Li11Mg2Ga5Al6O24 in C2/m | r²SCAN | volume per atom: 8 Å3/atom
Au3YSm2Sb4 in Cc | r²SCAN | mass density: 9.84 g/cc | E_compound − E_competing phases: 0 meV/atom
Zr32BC24N7 in P4/mmm | r²SCAN | net magnetic moment μ: 0.0 μB/atom
ZnCsP in P6_3/mmc, (11-22) surface | r²SCAN | E_vac − E_VBM: 2.8 eV
Sr4Bi2ScInO12 in P-1 | HSE06 | theoretical minimum direct band gap: 2.95 eV | theoretical fundamental gap including spin–orbit effects: 2.96 eV
Ti16PdPb7O40 in Amm2 | r2SCANh (remark: with spin-orbit coupling) | E_compound − E_competing phases: 61 meV/atom
PdW4S8 in P63mc | r²SCAN | ΔE_f: -0.8 eV per atom
Hf4Zn2N3 in P-3m1 | r²SCAN | volume per atom: 14 Å3/atom
K3GePo3 in C2/c | r2SCAN+rVV10 | ΔE_f: -0.8 eV per atom
NbCu3Po4 in P-43m | r2SCAN+rVV10 | mass density: 8.46 g/cc | cohesive energy of the solid: 3.70 eV per atom
SbO5As in Pnma | r2SCAN+rVV10 | volume per atom: 13 Å3/atom [experiment: SbO5As (P212121): volume = 14.04 Å³/atom (diffraction)]
LiCuSiS3 in Cc, (010) surface | r2SCAN+rVV10 (remark: a learned potential puts a cut that couldn't be used 0.12 J/m² lower) | CBM depth below vacuum (semi-local functional): 3.19 eV | ionization potential (semilocal DFT): 5.32 eV
Sr4Ba3Ge13 in P3, (12-31) surface | r²SCAN | specific surface energy: 0.6 J m-2
VSeS in R3m, (11-23) surface | r²SCAN | specific surface energy: 0.3 J m-2
Ti5RbO8 in Pm | r²SCAN | shear modulus μ: 45 GPa | Young's modulus: 118 GPa
BaO4 in R-3m | r2SCAN+rVV10 | E_compound − E_competing phases: 21 meV/atom | total DOS at the Fermi energy: 0.20 per eV per atom